CuTaAl6 (P4/mmm, no. 123) / HSE06 (remark: doubtful: it includes the strain energy of another functional's geometry) / formation energy -0.11 eV/atom
silicon phosphide (SiP) (R-3m, no. 166), under 3 GPa pressure / PBEsol+D3(BJ) (remark: without LO-TO splitting) / highest zone-center phonon frequency 565 cm-1; vs observed: SiP (Cmc21) at ambient pressure: highest zone-centre phonon 554 cm⁻¹ (polarised Raman)
AgBTeSe (I212121) / OFR2 / formation energy 0.01 eV/atom
BaLaPd2P2 (P-3m1, no. 164) / PBEsol / bulk modulus 91 GPa
zinc-blende cadmium sulfide, -2% [001] uniaxial strain / PBEsol (remark: without LO-TO splitting) / highest zone-center phonon frequency 236 cm-1; vs observed: CdS (F-43m): highest zone-centre phonon 246 cm⁻¹ (film, 4.1 nm, 100 K, in situ resonant Raman)
ordered CaAs0.25P2.75 (P1, no. 1), (100) in-plane biaxial strain of +2%, no out-of-plane cell relaxation / PBEsol / lowest optical phonon at the zone centre (negative if imaginary) 48.15 cm⁻¹
ordered Cd0.2Zn0.8Te (P3m1, no. 156) / bond-order (force field) / volume 28.6 Å³/atom
NiAg5 (Cmmm, no. 65), +1.5% isotropic strain within the (001) plane / r2SCAN / volume 16.2 Å³/atom
GeIn2Te4 (R-3m, no. 166) / r²SCAN+rVV10 / formation energy -0.27 eV/atom
Hf2Cd (I4/mmm), on the lattice of Hf2Sb / PBEsol+SOC / calculated band gap 0.00 eV
iron dioxide (FeO2) (P42nm, no. 102) / PBEsol / lattice constant a 4.291 Å / lattice constant c 2.817 Å / density 5.624 g/cm³ / mean distance to the nearest neighbour 1.828 Å / shortest distance from O to its first shell of neighbours 1.828 Å / longest distance from O to its first shell of neighbours 1.859 Å
Sr2PdCu (R3m, no. 160), -1% isotropic strain within the (11-20) plane / AM05 / density of states within about 0.2 eV of the Fermi level 0.660 states/eV per atom / mean Fermi velocity 4.659 10⁵ m/s